| compound | space group | case | functional | remark | result | expt. |
|---|---|---|---|---|---|---|
| rhombohedral Cd5MgS6 | R3, No. 146 | zinc atom occupying a cadmium lattice site (site 3 of 3), 1/20 substitution | r2SCAN+D3(BJ) | - | ΔE_sub -0.22 eV | - |
| SC16 GaAs | - | iron atom occupying a gallium lattice site, 1/16 substitution | DFT (r2SCAN) | - | total magnetic moment per cell 4.928 Bohr magnetons; maximum local spin moment 3.515 Bohr magnetons | - |
| Hf5N4 | I4/m | (100) surface, 10.6 Å film | hybrid DFT (HSE06) | doubtful: it includes the strain energy of another functional's geometry | surface energy σ 2.22 J/m2 | - |
| Fe6AlGaSi4 | P6/mmm | - | DFT-PBEsol | - | bulk modulus K 182 GPa | - |
| orthorhombic Al8RhIr2 | Immm, No. 71 | - | DFT (LDA) | doubtful: it includes the strain energy of another functional's geometry | formation energy per atom -0.65 eV atom⁻¹ | - |
| NiNbO4 | I41md | neutral Nb vacancy, 36-atom cell, from the pure elements | optB88-vdW | doubtful: it includes the strain energy of another functional's geometry | formation energy 14.04 eV | - |
| monoclinic Cd4S3Te | Cm, No. 8 | - | DFT (LDA) | - | formation energy per atom -0.56 eV atom⁻¹ | - |
| trigonal ZnBeMgTe3 | P3m1, No. 156 | neutral tellurium vacancy (next to 3 Be and 1 Zn), 24-atom supercell, elemental reference states | rSCAN | doubtful: it includes the strain energy of another functional's geometry | formation energy 3.56 eV | - |
| Ca2Zn3Ga4Al | P-4m2 | neutral Ca vacancy, 40-atom cell | DFT-PBEsol | - | near-Fermi-level density of states (DOS, window half-width ≈ 0.4 eV) 0.301 states/eV per atom | - |
| cubic Cu3SbSe4 | P-43m, No. 215 | neutral antimony vacancy, 32-atom supercell, elemental reference states | rev-vdW-DF2 | doubtful: it includes the strain energy of another functional's geometry | formation energy 1.75 eV | - |
| In3P2As | C2 | - | hybrid DFT (HSE06) | - | formation energy per atom -0.34 eV atom⁻¹ | - |
| trigonal TlCaSbCl6 (11-20) surface | P312, No. 149 | 3.5 Å thick film | hybrid DFT (HSE06) | - | mean nearest-neighbor separation 2.579 Å; distance between the top and bottom atomic planes of the slab 3.193 Å; shortest interatomic distance 2.419 Å | - |
| monoclinic Pd2GeO6 | C2/m, No. 12 | atomically thin sheet, 3-layer slab | rVV10 | - | computed minimum direct band gap 1.451 eV | - |
| Ti2GaC MAX phase | P63/mmc | W substituting for Ti, 1 in 16 | DFT-PBEsol | - | near-Fermi-level density of states (DOS, window half-width ≈ 0.4 eV) 0.371 states/eV per atom | - |
| monoclinic Cd2Mg2STe3 (010) surface | Cm, No. 8 | 8.9 Å thick film | hybrid DFT (HSE06) | - | computed energy band gap 2.77 eV | - |
| hexagonal Mg3BN3 | P63/m, No. 176 | - | r2SCAN+D4 | - | mean atomic volume 10.0 A^3/atom | Mg3BN3 (P63/mmc): volume = 12.46 Å³/atom (diffraction) |
| monoclinic Sn2GeSi11 | Cm, No. 8 | indium atom occupying a tin lattice site (site 1 of 2), 1/6 substitution | hybrid DFT (HSE06) | doubtful: it includes the strain energy of another functional's geometry | ΔE_sub 0.57 eV | - |
| Cs3RbC4O4 | Amm2 | - | hybrid DFT (HSE06) | - | calculated density 3.876 g cm⁻³; mean nearest-neighbor separation 1.822 Å; unit-cell parameter a 6.161 Å; unit-cell edge length b 6.162 Å; cell length c 13.46 Å; average distance between Cs and its 9 nearest neighbours 3.177 Å | - |
| Li2Mg2BiAs | P-4m2 | - | PET-OMAD-S (machine-learned potential) | - | G_Hill 27.11 GPa; Young's modulus E in the Hill approximation 65.64 GPa; elastic stiffness constant C11 75.10 GPa; elastic stiffness constant C12 15.93 GPa; elastic stiffness constant C13 21.91 GPa; elastic stiffness constant C33 70.68 GPa | - |
| monoclinic Ni5Ir (100) surface | C2/m, No. 12 | 15.0 Å thick film | DFT (r2SCAN) | doubtful | surface energy σ 2.30 J/m2 | - |
| α-Pt2Si | - | tin atom occupying a platinum lattice site, 1/16 substitution | hybrid DFT (HSE06) | - | near-Fermi-level density of states (DOS, window half-width ≈ 0.4 eV) 0.268 states/eV per atom | - |
| HfTiSnS6 | Cm | - | r2SCAN+D3(BJ) | - | computed energy band gap 0.76 eV | - |
| monoclinic ZrHf2S4Se2 | Cm, No. 8 | - | rVV10 | without LO-TO splitting | highest Γ-point phonon frequency 307 1/cm | - |
| trigonal Sc3AsS2 (10-10) surface | P-3m1, No. 164 | 12.9 Å thick film | v2-sregTM | - | near-Fermi-level density of states (DOS, window half-width ≈ 0.2 eV) 0.482 states/eV per atom | - |
| cubic AlCuRh2 (110) surface | Fm-3m, No. 225 | 6.3 Å thick film | hybrid DFT (HSE06) | - | near-Fermi-level density of states (DOS, window half-width ≈ 0.2 eV) 0.525 states/eV per atom | - |
| tetragonal Zr4CN | I41md, No. 109 | - | DFT-PBEsol | - | near-Fermi-level density of states (DOS, window half-width ≈ 0.4 eV) 0.609 states/eV per atom; G_Hill 92.02 GPa; Young's modulus E in the Hill approximation 235.0 GPa; elastic stiffness constant C11 332.9 GPa; elastic stiffness constant C12 87.18 GPa; elastic stiffness constant C13 101.2 GPa | - |
| tetragonal InPt6Cr | P4/mmm, No. 123 | copper atom occupying a chromium lattice site, 1/4 substitution | BEEF-vdW | - | near-Fermi-level density of states (DOS, window half-width ≈ 0.4 eV) 0.924 states/eV per atom; spin polarisation of the electronic states near the Fermi level 29.08 %; maximum local spin moment 2.628 Bohr magnetons | - |
| AlNb2C MAX phase | - | lanthanum atom occupying a niobium lattice site, 1/16 substitution | mBEEF | doubtful: it includes the strain energy of another functional's geometry | ΔE_sub 3.02 eV | - |
| monoclinic V3Zn2O8 | C2/m, No. 12 | antimony atom occupying a vanadium lattice site (site 1 of 2), 1/6 substitution | r2SCAN+D3(BJ)-ATM | - | total magnetic moment per cell 2 Bohr magnetons; maximum local spin moment 1.425 Bohr magnetons | - |
| monoclinic PbGeAs4Te8 | Cm, No. 8 | - | r2SCAN+rVV10 | - | calculated density 6.432 g cm⁻³; mean nearest-neighbor separation 2.775 Å; unit-cell parameter a 27.87 Å; unit-cell edge length b 4.128 Å; cell length c 7.202 Å; β (conventional cell) 94.37 ° | - |
| Ga3AlAs2Sb2 | Cm | (010) surface, 8.4 Å film | SevenNet-l3i5 (machine-learned potential) | - | surface energy σ 0.46 J/m2 | - |
| L12 Co3V | - | chromium atom occupying a vanadium lattice site, 1/8 substitution | DFT-PBEsol | - | ΔE_sub 0.85 eV | - |